Simulation summary

Q: What does GGA-PBEsol give for YAsS (No. 62)?
A: The length of lattice vector a is 16.78 Å, the b lattice parameter is 3.777 Å, the cell parameter along the c axis is 3.806 Å, the density is 5.395 g/cm^3, the mean nearest-neighbor separation is 2.682 Å and the min. internuclear distance is 2.521 Å.
When YAsS (Pnma) is measured, a = 16.889, b = 3.806, c = 3.841 Å (high-resolution synchrotron powder X-ray diffraction, on the paper's own axes).

Q: What does r2SCAN+D3(BJ) give for SeS2 (P1)?
A: The length of lattice vector a is 4.573 Å, the b lattice parameter is 6.268 Å and the cell parameter along the c axis is 6.285 Å.

Task: estimate the GGA-PBEsol result for Ti4Ni2O (Fd-3m).
Answer: length of lattice vector a 11.18 Å
As measured, it has a = 11.328 Å (X-ray and neutron powder diffraction).

Q: What does r²SCAN give for Sr3Cu2Zn2As4 (No. 164)?
A: The length of lattice vector a is 4.235 Å and the cell parameter along the c axis is 15.82 Å.